Computed values

When PtRb₂Cl₄ [P4/mmm] is calculated with mBJ, the calculated Eg is 2.65 eV.
We ran GFN1-xTB (tight binding) on Cu2ClBr [P3m1] (remark: without LO-TO splitting) and found that its highest Γ-point phonon frequency is 252 cm-1.
We ran DFT-PBE on GaInPAs [P3m1] (uniaxial ε_[0001] = -3%, ε⊥ = 0) (remark: without LO-TO splitting) and found that its highest Γ-point phonon frequency is 343 cm-1.
When Pt₂CrSi₃ [Pmc2₁] is calculated with DFT-PBE, the formation energy is -0.55 eV per atom.
When WCr3N4 [P-6m2] is calculated with LDA (VWN) (remark: doubtful), the D(E) averaged from about 0.2 eV below to about 0.2 eV above EF is 0.700 states/eV per atom.
We ran PBE+D3 on Sb2STe2 [R3m] (at 3 GPa) and found that its volume per atom is 27.9 Å3/atom.
We ran DFT (LDA) on cuprite-type Ag₂O [Pn3̄m] and found that its volume per atom is 16.6 Å3/atom. In experiments on it, the volume is 17.98 Å³/atom (diffraction).
When Zn₂Mg₂S₃Se [P1] (P1 ordering, 67% unlike pairs) is calculated with DFT-r2SCAN, the ρ_calc is 3.369 g cm⁻³, the average nearest-neighbor distance is 2.386 Å, the length of lattice vector a is 6.859 Å, the unit-cell parameter b is 7.893 Å and the cell length c is 7.913 Å.
When B2 CdAu is calculated with DFT (LDA), the volume per atom is 17.7 Å3/atom. In the lab, CdAu (Pm-3m) shows a volume of 18.30 Å³/atom (diffraction).
When SnPbSTe [R3m] is calculated with DFT-PBE, the stiffness matrix element C11 is 65.06 GPa, the stiffness matrix element C12 is 28.36 GPa, the stiffness matrix element C13 is 21.79 GPa, the stiffness matrix element C33 is 38.34 GPa and the stiffness matrix element C44 is -1.95 GPa.
We ran DFT-PBE on GaIn₂AlO₆ [R3] and found that its electron effective mass m* is 0.20 m0.
When K2S [P63/mmc] is calculated with DFT-PBEsol, the lowest Γ-point phonon frequency excluding acoustic modes (imaginary reported as negative) is 39.34 cm-1 and the orientationally averaged electronic relative permittivity εr,∞ is 3.736.
When KCs [Pm3̄m] (-2% (001) biaxial strain) is calculated with DFT-r2SCAN, the D(E) averaged from about 0.2 eV below to about 0.2 eV above EF is 0.928 states/eV per atom, the avg. Fermi velocity vF is 4.837 10⁵ m/s, the ΔE vs. the undeformed cell is -0.182 meV per atom and the mean biaxial stress (tension positive) is -0.002 GPa.
We ran PBE+D3 on GaAlN₂ [P4/mmm] and found that its formation energy is -0.71 eV per atom.
When Fe₂SbO₅ [I4₁/amd] is calculated with SCAN (remark: doubtful: it includes the strain energy of another functional's geometry), the formation energy is -1.36 eV per atom.
We ran DFT-PBEsol on Al₂Cr [P6/mmm] and found that its in-plane ρ0 × λ (⊥ c) is 9.921 10⁻¹⁶ Ω m² and its ρλ figure of merit for c-axis transport is 15.40 10⁻¹⁶ Ω m².
We ran PET-MAD-S 1.6 (machine-learned potential) on ZrHf₂C₂N [I4mm] and found that its formation energy is -1.43 eV per atom.
When NbZr₃C₄ [R3̄m] (+2% (0001) biaxial strain) is calculated with DFT-PBEsol, the calculated Eg is 0.00 eV.
When Sn₂PbBaO₆ [Amm2] (-1.5% (100) biaxial strain) is calculated with PET-OMat-S (machine-learned potential), the volume per atom is 14.2 Å3/atom.
We ran SevenNet-l3i5 (machine-learned potential) on ZnCuSe₂ [Pmc2₁] (remark: without LO-TO splitting) and found that its highest Γ-point phonon frequency is 203 cm-1.
When HfF₂I₂ [Cmmm] (under 1 GPa) is calculated with vdW-DF-C09, the harmonic mean of the directional hole effective masses is 0.645 m0.
We ran DFT-PBEsol on HfNbO4 [P21/c] (remark: doubtful) and found that its D(E) averaged from about 0.4 eV below to about 0.4 eV above EF is 0.523 states/eV per atom.
We ran MACE-MPA-0 (machine-learned potential) on NaBiS2 [C2/m] and found that its energy relative to the ordered I41/amd structure is -26.68 meV per atom.
We ran DFT-PBE on ScAs [Fm3̄m] (keeping the ScP lattice) and found that its bulk modulus B0 is 123 GPa.